Simulation summary

When Mg3ZnSe3Te [P1, triclinic] is calculated with PET-OMat-S+D3(BJ) (machine-learned potential), the K0 is 47 GPa.
When the (11-20) surface of CoCuSi4 [R-3m] (3.9 Å film) is calculated with GGA-PBEsol, the mean NN distance is 2.314 angstrom, the geometric slab thickness excluding atomic radii is 2.310 angstrom and the shortest interatomic distance is 2.290 angstrom.
When a (001) film of PtNi2 (about 12 Å thick ({110} on the underlying cubic axes), with Ru for the outermost Ni) is calculated with GGA-PBEsol, the work function φ is 4.75 eV.
We ran PET-OMat-S+D3(BJ) (machine-learned potential) on Sn9Si7 [Cm, monoclinic] and found that its Voigt–Reuss–Hill shear modulus is 31.32 GPa, its E_VRH is 78.34 GPa, its ν (Hill average) is 0.251 and its empirically estimated Vickers hardness is 4.729 GPa.
When L10 AuCu [P4/mmm, tetragonal] is calculated with GGA-PBEsol, the cell volume per atom is 14.4 Å^3/atom. In experiments on AuCu (P4/mmm), the volume is 14.39 Å³/atom (diffraction).
We ran GGA-PBEsol on Mo substituting for In in InGaO3 [R32] (1 in 8) and found that its unit-cell parameter a is 5.280 angstrom, its c-axis lattice parameter is 13.88 angstrom, its mean distance between the dopant and its 6 nearest neighbours is 2.102 angstrom and its lattice volume change on a per-atom basis is -0.408 %.
When AlIn3Sb4 [Pm-3m, cubic] is calculated with r2SCAN+D4, the calculated bandgap is 0.00 eV.
We ran GGA-PBEsol on a (11-20) slab of CoNiCu [P3m1, trigonal] (slab thickness = 6.2 Å) and found that its surface energy γ is 2.46 J m-2.
When a (001) slab of HfNi4As2 [P4_2/mnm, tetragonal] (slab thickness = 3.8 Å) is calculated with r2SCAN+rVV10, the DOS within ~0.2 eV of EF is 0.956 states/eV per atom.
When a (11-20) slab of MgCdS2 [R3m, rhombohedral] (slab thickness = 4.1 Å) is calculated with r²SCAN, the valence band maximum below the vacuum level is 6.66 eV.
We ran GGA-PBEsol on the (0001) surface of In2S3 [R-3c] (8.8 Å film) and found that its valence band maximum below the vacuum level is 6.83 eV.
We ran WC on PbTa3C2Ge2 [Cmm2, orthorhombic] (remark: doubtful: the average over energy may be far from the value at the Fermi level itself, and can even change the other way) and found that its DOS within ~0.4 eV of EF is 0.555 states/eV per atom.